Calculated properties

| Crystal | Symmetry | System | Method | Atomic volume [Å^3/atom] | expt. |
|---|---|---|---|---|---|
| FeNi₉Cu₂ | P4/mmm | - | PET-OMat-S (machine-learned potential) | 11 | - |
| Nb3Au2 | I4/mmm | +1% biaxial strain in the (001) plane | PET-OMAD-S (machine-learned potential) | 17 | unstrained Nb3Au2 (I4/mmm): volume = 17.34 Å³/atom (diffraction) |
| HgSnSeTe | P4/mmm | - | r2SCAN+rVV10 | 27 | - |
| Fe7InN2 | P4/mmm | - | DFT-PBEsol | 11 | - |
| H₂Zn₂O₃ | P3̄m1 | - | rev-vdW-DF2 | 9 | - |
| Ba2AuN | Cmcm | +2% biaxial strain in the (001) plane | DFT-r2SCAN | 28 | - |
| CaB₆ | Pm3̄m | - | PET-OMat-S (machine-learned potential) | 10 | volume = 10.17 Å³/atom (diffraction) |
| Y₂InC | P6₃/mmc | - | MS0 | 23 | - |
| Rh₂CoGe | I4/mmm | - | DFT-PBEsol | 13 | - |
| CoPd₄Ni₂Fe | P4mm | - | DFT-PBEsol | 13 | - |
| PtCu₃Al₄ | P4/mmm | - | MACE-MPA-0 (machine-learned potential) | 14 | - |
| InAl3P2As2 | Cmm2 | - | GFN1-xTB (tight binding) | 23 | - |